Computed values

formula & symmetry & experimental value & theory & result \\
\hline
C6H18AsCl2NSi2 & P-1 & - & r2SCAN+rVV10 & calculated direct band gap 3.96 eV \\
SrUO2(TeO3)2 & C2/m & - & HSE06 & calculated direct band gap 4.15 eV; calculated E_g (with SOC) 3.93 eV; calculated minimum direct band gap with spin-orbit coupling 3.93 eV \\
TlPbSeI & R3m, no. 160 & - & r2SCAN+rVV10 & calculated direct band gap 1.40 eV; calculated E_g (with SOC) 0.67 eV \\
C9H18CoN3OS2 & P-1, no. 2 & - & HSE06 & calculated direct band gap 2.63 eV; calculated E_g (with SOC) 2.61 eV \\
CsBaUO4 & I4mm, no. 107 & - & HSE06 & calculated direct band gap 3.61 eV \\
double perovskite Ba2ScSbO6 & - & band gap = 4.2 eV (powder, diffuse reflectance) & HSE06 & calculated direct band gap 5.40 eV; calculated E_g (with SOC) 5.34 eV; calculated minimum direct band gap with spin-orbit coupling 5.40 eV \\
Ba2ScWO6 & R-3m, no. 166 & - & GW (G₀W₀@HSE06) & calculated direct band gap 1.62 eV; quasi-particle pole strength at the valence band top 0.75; renormalisation factor Z at the conduction-band minimum 0.78 \\
CsTiBr4 & C2/c, no. 15 & - & HSE06 & calculated direct band gap 2.94 eV \\
BiScO3 & P21/c & - & r2SCAN & calculated direct band gap 3.28 eV; calculated E_g (with SOC) 2.96 eV \\
Eu2H2BrCl & P4mm, no. 99 & - & HSE06 & calculated direct band gap 2.47 eV \\
C12H9Br3N2Zn & P-1, no. 2 & - & HSE06 & calculated direct band gap 2.78 eV; calculated E_g (with SOC) 2.74 eV \\
Rb2Li2SnO4 & C2/m, no. 12 & - & HSE06 & calculated direct band gap 4.58 eV; calculated E_g (with SOC) 4.30 eV; calculated minimum direct band gap with spin-orbit coupling 4.58 eV \\
Sr2NI & R-3m, no. 166 & - & HSE06 & calculated direct band gap 2.84 eV; calculated E_g (with SOC) 2.83 eV; calculated minimum direct band gap with spin-orbit coupling 2.83 eV \\
Y3In3USe8 & R-3m & - & HSE06 & calculated direct band gap 1.28 eV \\
Ag2CuFeF7 & C2/c & - & r2SCAN+U & calculated direct band gap 1.41 eV \\
AcZn2PN4 & I-42m, no. 121 & - & HSE06 & calculated direct band gap 3.10 eV; calculated E_g (with SOC) 2.69 eV; calculated minimum direct band gap with spin-orbit coupling 2.80 eV \\
Ca2Yb(BO3)2 & C2/m, no. 12 & - & HSE06 & calculated direct band gap 1.26 eV; calculated E_g (with SOC) 0.72 eV; calculated minimum direct band gap with spin-orbit coupling 0.74 eV \\
Tl2HgGe2Cl6 & P-1, no. 2 & - & r2SCAN+rVV10 & calculated direct band gap 2.47 eV; calculated E_g (with SOC) 2.12 eV \\
InGeF5 & Immm, no. 71 & - & r2SCAN & calculated direct band gap 4.14 eV \\
Ge4Se9 & Pca21, no. 29 & - & HSE06 & calculated direct band gap 2.28 eV; calculated E_g (with SOC) 2.25 eV \\
Tl2AgTaS4 & P21/c & - & HSE06 & calculated direct band gap 2.82 eV; calculated E_g (with SOC) 2.74 eV; calculated minimum direct band gap with spin-orbit coupling 2.76 eV \\
MnP3O9 & Pccn & - & HSE06 & calculated direct band gap 3.14 eV \\
GaTi4Se4S4 & F-43m, no. 216 & - & HSE06 & calculated direct band gap 1.20 eV \\
TlCoCl4 & P-1 & - & r2SCAN+U+rVV10 & calculated direct band gap 0.96 eV; calculated E_g (with SOC) 0.92 eV \\